Computed values

PBE+D3(BJ) run on Mo2S3Te in Cm finished: formation energy from the elements = -0.8 eV/atom
PBE+D3(BJ) run on BiSbTe3 in Cm finished: formation energy from the elements = -0.1 eV/atom
r2SCAN+D3(BJ) run on MoSSe in P-3m1, 2D sheet, 1 monolayer finished: formation energy from the elements = -0.8 eV/atom
GGA-PBE run on alpha-tungsten monoboride finished: formation energy from the elements = -0.4 eV/atom [experiment: formation enthalpy -71.1 kJ/mol (tetragonal, 298 K)]
GGA-PBE run on CsCl-type ruthenium aluminide (remark: doubtful: it includes the strain energy of another functional's geometry) finished: formation energy from the elements = -0.6 eV/atom [experiment: formation enthalpy -124 kJ/mol (give or take 0.017, by direct synthesis calorimetry)]
r2SCAN+rVV10 run on ordered MgSi0.5Ge0.5O3 in R3 (remark: doubtful: it includes the strain energy of another functional's geometry) finished: formation energy from the elements = -2.8 eV/atom
MACE-MPA-0 (machine-learned potential) run on B3 aluminum phosphide finished: formation energy from the elements = -0.6 eV/atom [experiment: formation enthalpy -39.3 kcal/mol (298 K)]
DFT-LDA run on L12 PdPt3 (remark: doubtful: it includes the strain energy of another functional's geometry) finished: formation energy from the elements = 0.0 eV/atom
PET-OMAD-S (machine-learned potential) run on NbWS2Se2 in Pmm2 (remark: doubtful: it includes the strain energy of another functional's geometry) finished: formation energy from the elements = -0.9 eV/atom
GGA-PBEsol run on Bi4TeSe in P-3m1 finished: formation energy from the elements = -0.1 eV/atom
GGA-PBE run on ordered LiZnP0.5As0.5 in R3m finished: formation energy from the elements = -0.5 eV/atom
DFT-LDA run on ZnAl2P2I2 in Fmm2 (remark: doubtful: it includes the strain energy of another functional's geometry) finished: formation energy from the elements = -0.4 eV/atom